DFT results

Mo₃VS₈ [P6̄m2, #187] | PBE+D3(BJ) | net moment: 0.1 μB/atom
cubic SrRuO3 [Pm-3m] | PBEsol (remark: doubtful) | net moment: 0.3 μB/atom; vs measured: SrRuO3 (orthorhombic perovskite, Pnma): saturation moment per atom = 0.32 μB (single crystal, magnetization)
MnPtO₃ [R3̄, #148] | PBE+U | net moment: 0.0 μB/atom
Ba₂CrVO₆ [Fm3̄m, #225] | PBE+U | net moment: 0.0 μB/atom
RbNa₇Fe₂O₆ [C2/m, #12] | PBE+U | net moment: 0.5 μB/atom
VSnSe₄ [P3̄m1, #164], -3.6% equibiaxial strain in (0001) | LDA | net moment: 0.1 μB/atom
Fe₃AlB₆O₁₅ [R3, #146] | PBE+U | net moment: 0.2 μB/atom
Mn₂SSe [P3m1, #156] | PBEsol (remark: not the ground state) | net moment: 2.4 μB/atom
CrTiHfN3 [Imm2], +2% biaxial strain in the (001) plane, other dimensions held | PBEsol | net moment: 0.3 μB/atom
manganese [I4/mmm, #139] | PBE | net moment: 0.0 μB/atom
CaMnSi [P4/nmm, #129], +1.5% [001] uniaxial strain | PBE | net moment: 0.7 μB/atom
VPtS₄ [C2/m, #12], fixed VPtSe₄ cell | vdW-DF2 | net moment: 0.2 μB/atom
MnMg₂In [Fm3̄m, #225] | PW91 | net moment: 0.9 μB/atom
cobalt [Fm3̄m, #225] | r2SCAN | net moment: 1.8 μB/atom; vs measured: saturation moment per atom = 1.7 μB (fcc, approximate value)
NbZrCrN3 [I4mm] | r2SCAN | net moment: 0.0 μB/atom
K₂IrMoO₆ [P4/mmm, #123] | PBE | net moment: 0.1 μB/atom
CeAl₄ [I4/mmm, #139] | RPBE | net moment: 0.2 μB/atom
ScMnO3 [P63/mmc] | PBE | net moment: 0.8 μB/atom
Fe₃Nb₄O₁₂F₂ [R3̄m, #166] | PBE+U | net moment: 0.6 μB/atom
RbFe₂TaO₆ [Imm2, #44] | r2SCAN | net moment: 0.0 μB/atom
vanadium nitride [I4/mmm, #139], fixed CrN cell | PBE | net moment: 0.0 μB/atom
Fe3PtB2 [Fmm2], on the lattice of Fe3NiB2 | PBE | net moment: 1.0 μB/atom
V₂SnO₆ [R3m, #160] | r2SCAN | net moment: 0.0 μB/atom
HfVO₄ [Cmmm, #65], +1.6% [100] uniaxial strain | PW91 | net moment: 0.2 μB/atom
HoB2 [P6/mmm] | PBE+U | net moment: 1.4 μB/atom; vs measured: saturation moment per atom = 3.003 μB (single crystal, 2 K, SQUID magnetization at 5 T along the easy axis)
TaMn2B6 [P6/mmm], on the lattice of TaMo2B6 | revTPSS | net moment: 0.6 μB/atom
NiZn₅O₆ [P3m1, #156], +2% biaxial (0001) strain at constant perpendicular cell length | PBEsol | net moment: 0.2 μB/atom
Cu2FeSnS4 [Fmm2], +4.5% biaxial strain in the (100) plane | LDA | net moment: 0.0 μB/atom
cadmium cobaltite [Fd3̄m, #227] | PBE+U | net moment: 0.0 μB/atom
CoPtAl₂ [P4/mmm, #123] | LDA (VWN) | net moment: 0.2 μB/atom
V₄AlSe₈ [F4̄3m, #216] | r2SCAN | net moment: 0.4 μB/atom
Co₂S₂O₉ [Fdd2, #43] | PBE+U | net moment: 0.0 μB/atom